Computed values

Formula & Space group & System & expt. & Theory & Computed band gap [eV] \\
\hline
Ru$_{2}$MoZr$_{3}$Si$_{3}$ & Amm2, no. 38 & - & - & HSE06 & 0.00 \\
MgPd2In & Fm-3m & - & - & HSE06 & 0.00 \\
Lu2AsTe & R-3m & - & - & PBEsol & 0.00 \\
SrCaAu2Ga2 & P-3m1 & -1.5% uniaxial strain along [1-100] & - & LAK & 0.00 \\
Au2BrI & P-421m & at 0.5 GPa & - & LDA (VWN) & 1.33 \\
Hf4Cr & I4/m & on the lattice of Hf4W & - & HSE06 & 0.00 \\
ordered Mg$_{0.5}$Hg$_{0.5}$S & R3m, no. 160 & - & - & LDA (VWN) & 0.58 \\
SrK$_{2}$I$_{4}$ & C2/m, no. 12 & - & - & DD-r²SCANH & 6.21 \\
Ag$_{3}$Cu$_{2}$Mg$_{3}$ & P-62m, no. 189 & - & - & HSE06 & 0.00 \\
HBr phase III & - & - & - & evGW0@r²SCAN & 8.45 \\
Bi$_{2}$SiO$_{5}$ & Cmc2$_{1}$, no. 36 & -1.5% (100) biaxial strain & - & HISS & 4.79 \\
Mo$_{3}$V$_{4}$Ti & P4/mmm, no. 123 & - & - & optB88-vdW & 0.00 \\
Ga$_{2}$MgTe$_{4}$ & P-42m, no. 111 & - & - & DD-r²SCANH & 1.67 \\
MgSiO$_{3}$ & R32, no. 155 & - & MgSiO3 (enstatite, Pbca): band gap 8.8 eV (300 K, normal-incidence specular reflectance) & WC & 5.17 \\
AlCd & P-6m2 & 3 + 3 superlattice & - & HSE12s & 0.00 \\
La3Zn2 & I4/mmm & - & - & HISS & 0.00 \\
ordered ZnS$_{0.8}$Te$_{0.2}$ & P3m1, no. 156 & uniaxially strained by -2% along [1-100] & - & HSE06 & 0.95 \\
Ge6SSe3Te2 & Pmm2 & - & - & LDA & 0.00 \\
Ta2WSiC4 & P3m1 & +1.6% biaxial strain in the (0001) plane & - & HSE06 & 0.00 \\
D022 Al$_{3}$Ta & - & [100]–[001] shear strain: +0.75% & unstrained Al3Ta (I4/mmm): band gap 0 eV (metallic, no gap) & PBEsol & 0.00 \\
B2PSb & I-42d & - & - & r2SCAN & 1.09 \\
Cs3Au2I & Immm & - & - & r2SCAN & 3.06 \\
SrZrO3 & Pnma & -1% biaxial strain in the (001) plane & - & GW (G0W0 from r²SCAN) & 5.55 \\
CoB & Pnma, no. 62 & -3% (010) biaxial strain & unstrained CoB (Pnma): band gap 0 eV (a metal, no gap) & HSE06 & 0.00 \\
SnCuAs & P6$_{3}$mc, no. 186 & - & - & HSE06 & 0.00 \\
ZrSn$_{2}$S$_{4}$Se$_{2}$ & P3m1, no. 156 & - & - & r²SCAN+rVV10 & 0.81 \\
ZrHfAsP & R3m, no. 160 & - & - & HISS & 0.00 \\
SnGe$_{4}$C & I-4m2, no. 119 & +0.75% (001) biaxial strain & - & MS2 & 0.00 \\
AlMo$_{2}$ & Cmcm, no. 63 & - & - & HSE06 & 0.00 \\
Ga2O3 & Ia-3 & - & Ga2O3 (beta, monoclinic, C2/m): band gap 4.71 eV (single crystal, optical transmission) & mBJ & 4.76 \\
CoV$_{3}$Hf$_{2}$ & R-3m, no. 166 & - & - & HSEsol & 0.00 \\
Sn$_{2}$Ag$_{3}$Au$_{3}$ & P-6m2, no. 187 & - & - & PBEsol & 0.00 \\